formula  space group  case  functional  remark  highest optical phonon frequency at Γ [1/cm]  experiment
Cu$_{2}$Na$_{2}$S$_{4}$Zr  C2/m  -  SevenNet-0 (machine-learned potential)  without LO-TO splitting  303  -
CdS  R3m  (0001) in-plane biaxial strain of +1.5%  Stillinger-Weber (force field)  without LO-TO splitting  376  CdS (F-43m): highest zone-centre phonon = 246 cm⁻¹ (film, 4.1 nm, 100 K, in situ resonant Raman)
CuNiTe  F-43m  -  GGA-PBEsol  without LO-TO splitting  226  -
rhombohedral S$_{2}$W  -  shear strain of +1.2% between the [11-20] and [1-100] directions  DFT-LDA  without LO-TO splitting  436  unstrained S2W (P63/mmc): highest zone-centre phonon = 438.3 cm⁻¹ (powder, 300 K, infrared reflectance)
GaPt$_{2}$SbZr$_{2}$  I-42d  under an applied pressure of 4 GPa  HSE  without LO-TO splitting  250  -
ordered NbSe$_{0.75}$S$_{0.25}$  P-6m2  under an applied pressure of 10 GPa  GGA-PBEsol  without LO-TO splitting  401  -
Al$_{4}$As$_{2}$NSb  I-42m  under an applied pressure of 0.5 GPa  GGA-PBEsol  without LO-TO splitting  591  -
LaRu$_{2}$Sn$_{2}$Y  P4mm  -  GGA-PBEsol  without LO-TO splitting  215  -
Al$_{4}$SrY  I-4m2  -  HSE  without LO-TO splitting  395  -
CuBiO4  I-4  -  PET-MAD-S 1.6 (machine-learned potential)  without LO-TO splitting  615  -
Cu$_{2}$Se$_{2}$SiTe$_{2}$Zn  Fmm2  uniaxial strain ∥ [001]: +2%  r²SCAN  without LO-TO splitting  371  -
Ta2BeNb3  R-3m  -  MACE-MPA-0 (machine-learned potential)  without LO-TO splitting  439  -
AuGa$_{6}$La  P4/mmm  under an applied pressure of 10 GPa  r²SCAN  without LO-TO splitting  291  -
Co$_{2}$N  Pnnm  -  vdW-DF-C09  without LO-TO splitting  637  -
CdP4  P21/c  -  GGA-PBEsol  without LO-TO splitting  469  -
CaOSZn  P6$_{3}$mc  uniaxial strain ∥ [11-20]: +1.5%  r²SCAN  without LO-TO splitting  618  -